InBSb2 (space group #160), at 2 GPa by r²SCAN -> average band velocity magnitude at EF 8.000 10⁵ m/s
PbGe (lead germanide) (space group #119) by LDA -> density of states within about 0.2 eV of the Fermi energy 0.460 states/eV per atom, average band velocity magnitude at EF 12.41 10⁵ m/s
SnSrTi2O6 (space group Fm-3m) by MACE-MPA-0 (machine-learned potential) -> wavenumber of the lowest-lying optical phonon at the Brillouin zone centre (negative if imaginary) -166.2 cm-1
cubic germanium monosulfide (space group #225) by CHGNet 0.3.0 (machine-learned potential) -> volume 19.9 Å³ per atom; vs experiment: GeS (Pnma): volume 20.54 Å³/atom (diffraction)
V7FeO12 (vanadium iron oxide) (space group #8) by PBE+U -> formation energy from the elements -2.29 eV per atom
Ti3VO8 (titanium vanadium oxide) (space group #65), +2.4% biaxial strain in the (001) plane by GGA-PBEsol -> maximum distance from V to its first-shell neighbors 1.995 Å, lattice strain Δd/d0 of the (001) planes -1.429 %
Ag2ClBr (space group #74) by LDA (remark: doubtful: it includes the strain energy of another functional's geometry) -> energy relative to the ordered R-3m structure 1.934 meV per atom
Al3In3N4As2 (space group #156), -0.75% biaxial strain in the (0001) plane by GGA-PBEsol -> density of states within about 0.4 eV of the Fermi energy 0.077 states/eV per atom, strain energy Es 1.159 meV per atom, direction-averaged in-plane stress σip (positive for tension) -1.447 GPa
Sr2TiSnO6 (strontium titanium tin oxide) (space group #123), on the lattice of Ba2TiSnO6 by GGA-PBE (remark: doubtful) -> directional harmonic mean hole mass ⟨1/mh*⟩⁻¹ 1.208 m_e
Rb3NbO8 (rubidium niobium oxide) (space group #121) by revTPSS -> electron effective mass 2.56 m_e
alpha-Sr2VO4 (space group I4/mmm), -1.5% biaxial strain in the (110) plane by vdW-DF-cx -> density of states within about 0.2 eV of the Fermi energy 0.326 states/eV per atom, DOS spin polarization near EF 82.67 %, maximum local spin moment 0.723 μ_B
SnC3 (space group P-4m2) by GGA-PBE -> elastic modulus C33 473.6 GPa, elastic modulus C44 124.3 GPa, νH 0.237, HV (empirical estimate) 18.97 GPa, isotropic aggregate VP 7.685 km/s, aggregate shear-wave velocity VS 4.511 km/s
YLuCl6 (yttrium lutetium chloride), 2D form by GGA-PBE -> electron affinity χ 3.17 eV
Mn2ZrTiO6 (manganese zirconium titanium oxide) (space group #146) by MACE-MPA-0 (machine-learned potential) -> K0 150 GPa
PbSn4Se5 (lead tin selenide) (space group #139), +2.4% uniaxial strain along [100], other dimensions held by PET-OMAD-S (machine-learned potential) -> strain energy Es 3.592 meV per atom, longitudinal stress in uniaxial tension (+) or compression (−) 1.721 GPa
4H-silicon carbide, started as P63mc (form 1) by GGA-PBE (remark: doubtful: it includes the strain energy of another functional's geometry) -> formation energy from the elements -0.25 eV per atom; vs experiment: formation enthalpy -66.6 kJ/mol (4H)
C15 BiAu2 by GGA-PBE -> volume 22.0 Å³ per atom; vs experiment: volume 20.87 Å³/atom (diffraction)
GaYN2 (gallium yttrium nitride) (space group #156) by GGA-PBE -> wavenumber of the lowest-lying optical phonon at the Brillouin zone centre (negative if imaginary) 119.5 cm-1
In3GaN4 (indium gallium nitride) (space group #160) by r²SCAN (remark: doubtful: the gap is so narrow that the bands may be crossed or inverted) -> calculated minimum direct band gap 0.041 eV
BaMnSn2 (space group I4/mmm) by GGA-PBEsol -> formation energy from the elements -0.18 eV per atom
WReS3Se (space group Cm) by PBE+D3(BJ) -> average distance from the Re site to its 6 nearest neighbors 2.430 Å
copper(I) bromide-IV, +2.25% biaxial strain in the (001) plane, other dimensions held by PBE+D3(BJ) (remark: doubtful: a control may not isolate what it is meant to, or may not be quite as described) -> strain energy Es 2.334 meV per atom, direction-averaged in-plane stress σip (positive for tension) 1.573 GPa
CuBi (space group P63/mmc), +3.6% uniaxial strain along [1-100] by GGA-PBEsol -> wavenumber of the lowest-lying optical phonon at the Brillouin zone centre (negative if imaginary) 55.89 cm-1
GdFe2Ge2 (gadolinium iron germanide) (space group #139) by GGA-PBE -> formation energy from the elements -0.45 eV per atom